First-principles data

Calculations on USbBi [P4/nmm] (+1.2% biaxial strain in the (001) plane) with HISS yield a calculated band-gap energy of 0.0 eV.
With PBEsol+D3, we obtain for Au3In2 [P-3m1] a calculated band-gap energy of 0.0 eV.
When BiS2 (monoclinic high-pressure phase, C2/m) is measured, the band gap is 1.1 eV (powder, UV-Vis-NIR spectroscopy). With GW (G₀W₀@r2SCAN), we obtain for BiS2 [C2/m, no. 12] (+1.6% uniaxial strain along [001]) a calculated band-gap energy of 1.7 eV.
With DFT-HSE06, we obtain for Ta7Co [I4/mmm] a calculated band-gap energy of 0.0 eV.
With DFT-HSE06, we obtain for K4NiO4 [C2/m, no. 12] (on the lattice of Rb4NiO4) a calculated band-gap energy of 1.4 eV.
With DFT-r2SCAN, we obtain for Sr3VN3 [Cmcm, no. 63] (on the lattice of Sr3NbN3) a calculated band-gap energy of 1.1 eV.
With ωB97X, we obtain for HfZrSi2C4 [P3m1, no. 156] (+4.5% biaxial strain in the (0001) plane) a calculated band-gap energy of 6.5 eV.
As measured, Hf3Ge2 (P4/mbm) at ambient pressure has a band gap of 0 eV (metallic, no gap). Calculations on Hf3Ge2 [P4/mbm, no. 127] (at 2.5 GPa) with DFT-HSE06 yield a calculated band-gap energy of 0.0 eV.
Calculations on Sr2Ga2Se5 [Ima2, no. 46] with GW (G₀W₀@r2SCAN) yield a calculated band-gap energy of 1.1 eV.
With DFT-PBEsol, we obtain for KAgZn2F6 [P4/mmm] a calculated band-gap energy of 2.3 eV.
Calculations on thiourea (CH4N2S) [Pnma] with PBEsol+D3(BJ) yield a calculated band-gap energy of 3.2 eV.
Calculations on Co3Ni4 [I4/mmm, no. 139] (+1.6% uniaxial strain along [001]) with PBEsol+DMFT yield a calculated band-gap energy of 0.0 eV.
Calculations on V2AlN [P63/mmc] (on the lattice of Ti2AlN) with DFT-HSE06 yield a calculated band-gap energy of 0.0 eV.
With MS-PBEl, we obtain for HfHgGa2 [P4/mmm, no. 123] a calculated band-gap energy of 0.0 eV.
With DFT-r2SCAN, we obtain for Li2SnF6 [P321, no. 150] (+2% biaxial strain in the (10-10) plane) a calculated band-gap energy of 6.4 eV.
With DFT-HSE06, we obtain for Hf6NiPt [Pm-3] (on the lattice of Nb6NiPt) a calculated band-gap energy of 0.0 eV.
Calculations on Ca2In3Cu2 [C2/m, no. 12] (on the lattice of Ca2Mg3Cu2) with AM05 yield a calculated band-gap energy of 0.0 eV.
With DFT-PBEsol, we obtain for LuGaB2O6 [R-3, no. 148] (+3% biaxial strain in the (0001) plane, other dimensions held) a calculated band-gap energy of 4.3 eV.
Calculations on TiMoMgC [P6_3mc, no. 186] with DFT-HSE06 yield a calculated band-gap energy of 0.0 eV.
With BEEF-vdW, we obtain for Ni6CuAgGa4 [I4/mmm] a calculated band-gap energy of 0.0 eV.
Calculations on Ru4ZnGa5 [P4/mmm, no. 123] with DFT-HSE06 yield a calculated band-gap energy of 0.0 eV.
With DFT-r2SCAN, we obtain for VCr2B4 [Immm, no. 71] a calculated band-gap energy of 0.0 eV.
Calculations on GaSCl [Amm2, no. 38] with r2SCAN+D3(BJ) yield a calculated band-gap energy of 3.0 eV.
With revM06, we obtain for C2H4Sb4 [Cc, no. 9] (at 4.5 GPa) a calculated band-gap energy of 1.4 eV.